First-principles data

- magnesium silicide (Fm-3m, #225), -1.5% isotropic strain within the (110) plane: DFT (r2SCAN) computed lowest direct band-gap energy E_dir 2.340 eV; vs observed: unstrained Mg2Si (Fm-3m): smallest direct gap = 2.17 eV (roughly, at 77 K, by reflectivity)
- lonsdaleite germanium: hybrid DFT (HSE06) computed electronic band gap 0.32 eV
- HgBeZn2S2Se2 (P2): PET-MAD-S 1.6 (machine-learned potential) (remark: without LO-TO splitting) highest Γ-point phonon frequency 482 cm^-1
- scandium oxide (Sc6O) (P-31m, #162): DFT (r2SCAN) electronic DOS in a window of about ±0.2 eV centered on the Fermi energy 1.438 states/eV per atom